With optB88-vdW, we obtain for NaAgO in I4/mmm (+2% strain along the [001] axis, no transverse cell relaxation) a computed E_gap of 1.24 eV.

With SevenNet-0 (machine-learned potential), we obtain for Sr2SnTiO6 in Fm-3m a relative energy vs. the P4/mmm polymorph of -7.57 meV atom⁻¹.

With PET-OMat-S (machine-learned potential), we obtain for Al8N5P3 in P3m1 a Voigt–Reuss–Hill shear modulus of 53.98 GPa, a Hill Young's modulus EH of 141.2 GPa, a single-crystal elastic constant C11 of 197.7 GPa, a single-crystal elastic constant C12 of 63.77 GPa, a single-crystal elastic constant C13 of 88.75 GPa and a single-crystal elastic constant C33 of 239.1 GPa.

With LDA, we obtain for AuBiH4 in Cmmm a density of states within about 0.2 eV of the Fermi energy of 0.242 states/eV per atom.

Calculations on TaNbCo4 in F-43m (-1.6% axial strain in the [001] direction) with PBE yield a magnetic moment per atom of 0.16 Bohr magnetons per atom.

With PBE, we obtain for Na2CuF4 in P21/c (+3% strain along the [010] axis, no transverse cell relaxation) (remark: doubtful) a hole conductivity effective mass (directional harmonic mean) of 8.482 m_0.

Calculations on Cd2InVO6 in C2/m (-2% axial strain in the [001] direction) with MACE-MPA-0 (machine-learned potential) yield a cell volume per atom of 12.1 Å3/atom.

With PBEsol, we obtain for HfPb in Pm-3m an a-axis lattice constant of 3.571 angstrom, a D_calc of 14.06 g/cc and a mean nearest-neighbor separation of 3.093 angstrom.

With HSE06@PBE, we obtain for In2SbCl in Pmn21 (-1% axial strain in the [010] direction) a computed lowest direct bandgap of 0.933 eV.

Calculations on FeTe in P4/nmm (keeping the FeSe lattice) with r2SCAN+rVV10 yield a magnetic moment per atom of 1.05 Bohr magnetons per atom.

With r²SCAN, we obtain for Sn2SeS3 in R-3m a Voigt–Reuss–Hill shear modulus of 28.12 GPa, a Hill Young's modulus EH of 69.33 GPa, a single-crystal elastic constant C11 of 82.64 GPa, a single-crystal elastic constant C12 of 23.54 GPa and a single-crystal elastic constant C13 of 20.55 GPa.

With EAM (force field), we obtain for Fe2PtNi9 in P4/mmm (+1% uniaxial strain along [100]) a cell volume per atom of 11.2 Å3/atom.

With PBEsol, we obtain for SnSi4Ge5 in R3m a density of states within about 0.2 eV of the Fermi energy of 0.069 states/eV per atom.

With MACE-MPA-0 (machine-learned potential), we obtain for Ba2ZrSnO6 in P4/mmm (remark: without LO-TO splitting) a highest-frequency Γ mode without LO–TO splitting of 662 1/cm.

With LDA, we obtain for HgBa2Ca2Cu3O8 in P4/mmm (remark: doubtful: it includes the strain energy of another functional's geometry) a heat of formation of -2.01 eV atom⁻¹.

With PBE, we obtain for Cu2SSe in P3m1 (+0.75% uniaxial strain along [0001]) a density of states within about 0.4 eV of the Fermi energy of 0.352 states/eV per atom, a ΔE vs. the undeformed cell of 0.338 meV atom⁻¹ and a uniaxial normal stress (compression negative) of 0.921 GPa.

Calculations on MnFe4Co5 in P2/m with MEAM (force field) yield a Voigt–Reuss–Hill shear modulus of 74.76 GPa and a Hill Young's modulus EH of 200.3 GPa.

Calculations on BaRh2B2 in I4/mmm with PBE yield a D_calc of 6.865 g/cc, a mean nearest-neighbor separation of 2.382 angstrom, an a-axis lattice constant of 3.928 angstrom, a lattice parameter c of 11.44 angstrom and a mean distance d_avg of the 4 nearest atoms from the Rh site of 2.110 angstrom. In the lab, BaRh2B2 (I4/mmm) shows a = 3.915, c = 11.25 Å (diffraction).

Calculations on Hf2Ag in I4/mmm with r²SCAN (remark: without LO-TO splitting) yield a highest-frequency Γ mode without LO–TO splitting of 162 1/cm.

With PBE+D3(BJ), we obtain for InTe in R3m (on the lattice of InSe) a lowest zone-centre optic mode frequency (negative when imaginary) of 35.56 1/cm.

With PET-OMat-S (machine-learned potential), we obtain for Ag3Cu2NiSb2 in Amm2 (remark: doubtful: it relaxed to a cell whose proportions differ from the given one's by over 8%; without LO-TO splitting) a highest-frequency Γ mode without LO–TO splitting of 183 1/cm.

Calculations on Co3PtSi8 in C2/m with LDA yield a density of states within about 0.4 eV of the Fermi energy of 0.288 states/eV per atom.

Calculations on Ba2VNbO6 in P4/mmm (-1.5% axial strain in the [001] direction) with PBEsol yield an average Poisson strain of 0.336 %.

Calculations on CuSiO3 in Pmn21 (at 2 GPa) with r²SCAN yield an a-axis lattice constant of 2.827 angstrom, a lattice parameter c of 9.465 angstrom, a D_calc of 4.013 g/cc and a mean nearest-neighbor separation of 1.652 angstrom.